Computed values

Mg2MnN3 (space group P-1), uniaxially strained by -1% along [001] / SOGGA11 (remark: doubtful: the gap is so narrow that the bands may be crossed or inverted) / calculated bandgap energy 0.06 eV
FeCo3Ni (space group P21/m), cell parameters taken from FeCo3Pt / PBEsol / calculated bandgap energy 0.00 eV
TiRu6Ge6 (space group P6/mmm) / PBEsol / calculated bandgap energy 0.00 eV
PdPtTe4 (space group Pca21) / r²SCAN-L / calculated bandgap energy 0.00 eV
CuSiO3 (space group Pmma) / mBEEF (remark: not the ground state) / calculated bandgap energy 1.50 eV [observed: CuSiO3 (dehydrated dioptase, R-3): band gap = 3.52 eV (powder, 300 K, UV-VIS reflectance)]
In3Ga2N4As (space group I-4m2) / HSE06 / calculated bandgap energy 0.00 eV
LaNi4Si (space group Cmmm) / HSE06 / calculated bandgap energy 0.00 eV
Pb2ZnS2Se (space group Cmc21), (001) plane strained biaxially by -1.5%, remaining dimensions unchanged / HSE06 / calculated bandgap energy 1.47 eV